{"compound": "HfZr3N4", "space_group": "C2/m", "system": "-2% uniaxial strain along [100]", "method": "r2SCAN", "cell volume per atom [Å³/atom]": 11.8}
{"compound": "ordered Hg0.75Zn0.25Te", "space_group": "P-4m2", "method": "LDA", "remark": "without LO-TO splitting", "highest Γ-point phonon frequency [1/cm]": 177}
{"compound": "wurtzite mercury selenide", "space_group": "P63mc", "method": "PBE", "E_form [eV per atom]": -0.21, "measured": "HgSe (α, F-43m): formation enthalpy -57 kJ/mol, or -0.295 eV/atom (298.15 K, evaluated from vapour pressure, emf and solubility data)"}
{"compound": "SnSSe", "system": "2D sheet", "method": "rev-vdW-DF2", "ionization potential (IP) [eV]": 6.32}
{"compound": "ordered Ga0.5Al0.5As0.5Sb0.5", "space_group": "R3m", "system": "+0.8% biaxial strain in the (0001) plane", "method": "PET-OMAD-S (machine-learned potential)", "lowest Γ-point phonon frequency excluding acoustic modes (imaginary reported as negative) [1/cm]": 53.62}
{"compound": "LiMg2Ag", "space_group": "Fm-3m", "system": "+1.5% uniaxial strain along [111]", "method": "r2SCAN", "lattice parameter a [Å]": 6.647, "mass density [g/cm^3]": 3.696, "average nearest-neighbour interatomic distance [Å]": 2.867, "minimum first-shell distance around Mg [Å]": 2.867, "maximum first-shell bond length around magnesium [Å]": 2.913, "mean ε_trans [%]": -0.243}
{"compound": "ordered Cd0.5Zn0.5Cl2", "system": "2D sheet", "method": "PW91", "electron affinity χ [eV]": 3.90}
{"compound": "RuPdGe2", "space_group": "Pmn21", "system": "+1.5% biaxial strain in the (100) plane, other dimensions held", "method": "PET-OMat-S (machine-learned potential)", "strain energy E_s [meV/atom]": 7.898, "mean in-plane stress σ_∥ (positive = tensile) [GPa]": 5.159}
{"compound": "RbLaS2", "space_group": "R-3m", "system": "+1.2% biaxial strain in the (10-10) plane", "method": "r2SCAN", "theoretical minimum direct band gap [eV]": 3.211}
{"compound": "trigonal tellurium", "system": "at 3 GPa", "method": "PBE+D3(BJ)", "lattice parameter a [Å]": 4.162, "unit cell dimension c [Å]": 5.948, "mass density [g/cm^3]": 7.125, "average nearest-neighbour interatomic distance [Å]": 2.938, "minimum first-shell distance around Te [Å]": 2.938, "maximum first-shell bond length around tellurium [Å]": 2.938, "measured": "Te (P3121) at ambient pressure: a = 4.456, c = 5.921 Å (diffraction); Te (hexagonal (trigonal symmetry), P3121) at ambient pressure: density 6.24 g/cm³ (298 K)"}
{"compound": "hexagonal-diamond germanium", "method": "PBEsol", "lowest Γ-point phonon frequency excluding acoustic modes (imaginary reported as negative) [1/cm]": 49.05}
{"compound": "NaPbMnF6", "space_group": "P321", "method": "PBE+U", "E_form [eV per atom]": -2.79}
{"compound": "PdWS2Se2", "space_group": "Cm", "method": "rVV10", "E_form [eV per atom]": -0.33}
{"compound": "RuIr3GeSi3", "space_group": "R3", "system": "on the lattice of RuCo3GeSi3", "method": "r2SCAN", "theoretical E_gap [eV]": 0.00}
{"compound": "nickeline (nickel arsenide)", "system": "+2% biaxial strain in the (10-10) plane", "method": "PBEsol", "density of states N(E) averaged over approximately E_F ± 0.2 eV [states/eV per atom]": 0.558, "average band velocity magnitude at E_F [10⁵ m/s]": 5.519, "strain energy E_s [meV/atom]": 5.772, "mean in-plane stress σ_∥ (positive = tensile) [GPa]": 3.457}
{"compound": "GaGeSbTe4", "space_group": "I-4m2", "method": "MACE-MPA-0 (machine-learned potential)", "cell volume per atom [Å³/atom]": 29.8}